DFT results

Task: estimate the PBE result for hexagonal close-packed magnesium (at 2 GPa).
Answer: lowest ω_opt(Γ) (< 0 if imaginary) 165.0 cm⁻¹

Task: estimate the revTPSS result for cubic Laves phase LuAl2 in Fd-3m.
Answer: mean atomic volume 17.4 Å³/atom

Task: estimate the PBE result for Ti3V2CN4 in R3m.
Answer: density of electronic states g(E) within roughly 0.2 eV on either side of the Fermi level 0.490 states/eV per atom

Q: What does PBE give for AlCrO2Cl2 in Pmm2 (+1.5% strain applied along the [010] axis)?
A: The magnetization M is 0.50 μB/atom.

Task: estimate the PET-OMat-S (machine-learned potential) result for K2IrMoO6 in P4/mmm.
Answer: Hill-averaged shear modulus G_H 96.19 GPa, Hill-averaged Young's modulus 240.9 GPa, single-crystal elastic constant C11 303.9 GPa, single-crystal elastic constant C12 108.7 GPa, single-crystal elastic constant C13 67.19 GPa and single-crystal elastic constant C33 366.8 GPa

Task: estimate the PET-OMat-S (machine-learned potential) result for Ba2AgAuBi2 in P-6m2 (-3% uniaxial strain along [0001]).
Answer: mean atomic volume 33.5 Å³/atom

Task: estimate the PBE result for Cr2MoTi in Fm-3m.
Answer: mean atomic volume 13.7 Å³/atom

Q: What does PBE give for Zr2HfSiO8 in Amm2?
A: The calculated density is 6.443 g/cm3, the mean nearest-neighbor separation is 1.923 Å, the cell parameter a is 3.653 Å, the lattice parameter b is 6.662 Å, the unit cell dimension c is 10.95 Å and the average distance from the Si site to its 4 nearest neighbors is 1.827 Å.

Q: What does MACE-MPA-0 (machine-learned potential) give for Al4Sb3P in P-43m?
A: The lowest ω_opt(Γ) (< 0 if imaginary) is 71.77 cm⁻¹.

Task: estimate the SCAN result for Ta3TiN4 in R-3m (at 2 GPa).
Answer: density of electronic states g(E) within roughly 0.2 eV on either side of the Fermi level 0.428 states/eV per atom

Q: What does SevenNet-l3i5 (machine-learned potential) give for ordered Rb0.5K0.5NbO3 in P4/mmm?
A: The bulk modulus B is 173 GPa.

Q: What does r2SCAN give for ordered Ga0.25In0.75N in P-43m?
A: The theoretical direct band gap is 0.281 eV.

Task: estimate the r2SCAN result for YMn6Sn6 in P6/mmm (on the lattice of ZrMn6Sn6) (remark: doubtful: the average over energy may be far from the value at the Fermi level itself, and can even change the other way).
Answer: density of electronic states g(E) within roughly 0.4 eV on either side of the Fermi level 0.494 states/eV per atom and spin polarisation near the Fermi level -18.68 %

Q: What does SevenNet-l3i5 (machine-learned potential) give for CuPtTi2 in P4/mmm?
A: The single-crystal elastic constant C44 is 51.43 GPa and the Poisson's ratio (Hill) is 0.439.

Q: What does PET-MAD-S 1.6+D3(BJ) (machine-learned potential) give for CLYC (CLYC) (at 1.5 GPa)?
A: The mean atomic volume is 26.7 Å³/atom.
When Cs2LiYCl6 (Fm-3m) at ambient pressure is measured, the volume is 28.82 Å³/atom (diffraction).

Q: What does PBE give for Fe2Sb in P4/nmm (remark: not the ground state)?
A: The cell parameter a is 3.838 Å and the unit cell dimension c is 6.366 Å.